MS-B86bl run on tetragonal Sc4LiAg3 [P4/mmm] finished: formation energy = -0.23 eV/atom
MACE-MPA-0 (machine-learned potential) run on cubic MgCoIrSn [F-43m], on the lattice of MgRuIrSn finished: shear modulus (Hill average) = 45.21 GPa, Young's modulus (Hill average) = 119.5 GPa, elastic constant C11 = 141.5 GPa, elastic constant C12 = 96.86 GPa, elastic constant C44 = 72.22 GPa, Poisson's ratio (Hill average) = 0.322
optB88-vdW run on trigonal NiSn4 [P3121] (remark: doubtful: it includes the strain energy of another functional's geometry) finished: formation energy = 0.02 eV/atom
HSE06+D3(BJ) run on trigonal ZrP2O6Cl2 [P-3m1] finished: mean electron effective mass = 1.24 m_e
HSE06 hybrid DFT run on orthorhombic Li2AgTaSe2S2 [Fmm2] finished: formation energy = -0.98 eV/atom
vdW-DF2 run on orthorhombic Y2FeNiGe4 [Amm2] finished: formation energy = -0.42 eV/atom
TM run on tetragonal LaScO [P4/nmm] finished: formation energy = -1.75 eV/atom
rVV10 run on triclinic C3H3N7O3 [P-1], -1.6% biaxial strain in the (100) plane finished: volume = 10.5 Å³/atom; vs experiment: unstrained C3H3N7O3 (P-1): volume = 10.86 Å³/atom (150 K, diffraction)
optB88-vdW run on triclinic C10H22 [P-1] (remark: doubtful) finished: hole mass (harmonic mean over directions) = 2.550 m_e
PET-MAD-S 1.6 (machine-learned potential) run on orthorhombic Zr3NiO [Cmcm], -3% biaxial strain in the (001) plane finished: volume = 15.6 Å³/atom
MACE-MPA-0 (machine-learned potential) run on In8Ga2AsPSb8 [C222] finished: shear modulus (Hill average) = 19.70 GPa, Young's modulus (Hill average) = 51.65 GPa, Poisson's ratio (Hill average) = 0.311, Vickers hardness (empirical estimate) = 2.975 GPa, longitudinal speed of sound in a polycrystal = 3.657 km/s, transverse speed of sound in a polycrystal = 1.916 km/s
DFT (PBEsol) run on orthorhombic Na3LiO4 [Amm2] finished: lowest optical phonon at the zone centre (negative if imaginary) = 28.53 cm⁻¹
MS-B86bl run on Nb3Cr3C2N4 [P3m1] finished: volume = 10.0 Å³/atom
AM05 run on orthorhombic HfNi2Ru4Zn [Amm2], -1.5% biaxial strain in the (001) plane finished: density of states within about 0.2 eV of the Fermi level = 0.925 states/eV per atom
HSE06 hybrid DFT run on trigonal Hf3PtS6Se2 [P3m1] finished: computed band gap = 1.23 eV
HSE06 hybrid DFT run on corundum-type Mg4Ta2O9, at 12 GPa finished: volume = 10.1 Å³/atom; vs experiment: Mg4Ta2O9 (P-3c1) at ambient pressure: volume = 10.82 Å³/atom (diffraction)